DFT results

compound  symmetry  system  theory  remark  result  experimental value
SnGe3S4  -  atomically thin sheet  GGA-PBE  doubtful  ionization potential 5.06 eV  -
bcc Ta (111)  -  thickness t = 12.5 Å  DFT-LDA  -  electronic density of states near the Fermi level (within about 0.2 eV) 1.147 states/eV per atom  -
1T-HfSe2  -  atomically thin sheet, 4-layer slab  PBE+D3(BJ)  -  electron affinity (EA) 5.08 eV  -
orthorhombic CsPbBr3  -  -  PBE+D3(BJ)  doubtful: it includes the strain energy of another functional's geometry  formation energy -1.66 eV/atom  -
fluorite-type CoSi2 (311)  Fm-3m, cubic  thickness t = 8.0 Å  GGA-PBEsol  -  electronic density of states near the Fermi level (within about 0.2 eV) 0.520 states/eV per atom  -
YCoC2 (010)  Amm2, orthorhombic  thickness t = 4.5 Å  PET-OMat-S (machine-learned potential)  -  surface energy 2.22 J/m2  -
Ta2WCN2 (010)  Amm2, orthorhombic  thickness t = 4.4 Å  r2SCAN meta-GGA  -  electronic density of states near the Fermi level (within about 0.2 eV) 0.793 states/eV per atom  -
Mg3ZnSeS3  Amm2, orthorhombic  -  GGA-PBEsol  doubtful  ε(0) 33.4  -
Au5Ag  -  (110) film, about 8 Å thick ({210} on the underlying cubic axes), with Pd for the outermost Au  DFT-LDA  -  electronic density of states near the Fermi level (within about 0.2 eV) 0.347 states/eV per atom  -
Ta3NbCr2N6  P3, trigonal  -  GGA-PBE  doubtful  highest spin magnetic moment among all atomic sites 1.708 μB  -
phenacite-type Ge3N4 (0001)  -  thickness t = 6.2 Å  HSE06@PBE  -  calculated energy band gap 2.18 eV  -
CaAl2Ge2  P-3m1  (10-11) surface, 9.7 Å film  GGA-PBE  -  surface energy 0.87 J/m2  -
Cd2Zn2SnGe3O12  R3  -  GGA-PBEsol  -  calculated energy band gap 1.63 eV  -
WMoSe4  Pmma, orthorhombic  atomically thin sheet, 2-layer slab  HSE06@PBE  -  calculated energy band gap 1.63 eV  Mo0.5W0.5Se2 (monolayer, P63/mmc): optical gap 1.65 eV (monolayer, 12 K, photoluminescence)
cubic BAs  F-43m  (110) surface, 21.9 Å film  PBE+D3(BJ)  doubtful: it includes the strain energy of another functional's geometry  surface energy 1.90 J/m2  -
α-MoGe2  -  substitutional Si impurity at the Ge site (10-fold site), 6.25% Si doping  GGA-PBEsol  -  electronic density of states near the Fermi level (within about 0.4 eV) 0.144 states/eV per atom  -